Computed values

| Crystal | Symmetry | Theory | Remark | Volume [Å³/atom] | observed |
|---|---|---|---|---|---|
| V2Ir3Al | P4/mmm | r2SCAN+SOC | - | 13.6 | - |
| BrI2La | P2_1/m, No. 11 | DFT-r2SCAN | - | 37.4 | - |
| In10Sn4Bi | I4/m | DFT-r2SCAN | - | 31.2 | - |
| Al4Se2SiSn | I-4, No. 82 | rSCAN | - | 25.1 | - |
| AsRhZr | Pnma, No. 62 | DFT-r2SCAN | - | 16.5 | - |
| Cu4Al4S4TeSe3 | Pm | DFT-PBEsol | - | 20.3 | - |
| Se6TlU2 | Immm, No. 71 | SevenNet-0 (machine-learned potential) | - | 27.9 | volume = 26.97 Å³/atom (100 K, diffraction) |
| Au3Ba2 | Cmcm, No. 63 | PET-OMAD-S (machine-learned potential) | - | 29.4 | - |
| Au2CaMg | P4/mmm, No. 123 | DFT-PBEsol | - | 20.0 | - |
| AlB2-type niobium diboride | - | DFT-PBEsol | - | 9.1 | - |
| Ba8Fe3GaSe4 | Cm, No. 8 | DFT-r2SCAN | - | 36.8 | - |
| CdHg2S4Zn | C2, No. 5 | DFT-PBEsol | - | 23.6 | - |
| In3TiZr4 | I4/mmm, No. 139 | DFT-PBEsol | - | 20.8 | - |
| PdPt2Sr4 | R-3m, No. 166 | PET-OMat-S (machine-learned potential) | - | 29.1 | - |
| AsCu2SbSr2 | Imma, No. 74 | DFT-PBEsol | - | 23.1 | - |
| AsP3 | R3m, No. 160 | rev-vdW-DF2 | - | 19.8 | - |
| Ag4Al3 | Cm, No. 8 | DFT-PBEsol | - | 16.3 | - |
| Ge5Sn3 | P-43m, No. 215 | MACE-MPA-0 (machine-learned potential) | - | 27.4 | - |
| AuCuGa2O4 | P-6m2, No. 187 | DFT-PBEsol | - | 11.4 | - |
| AsLu2PPt10 | I4/mmm, No. 139 | PET-MAD-S 1.6 (machine-learned potential) | - | 16.4 | - |
| tantalum carbide | P-62m, No. 189 | DFT-r2SCAN | - | 12.2 | TaC (Fm-3m): volume = 11.04 Å³/atom (diffraction) |
| Pd5Zn6 | C2/m, No. 12 | DFT-PBEsol | doubtful: it relaxed to a cell whose proportions differ from the given one's by over 8% | 14.4 | - |
| BiCa2MgSb | Cmc2_1, No. 36 | DFT-HSE06 | - | 30.6 | - |
| AsCa2NZn | P2_1/m, No. 11 | SevenNet-0 (machine-learned potential) | - | 19.9 | - |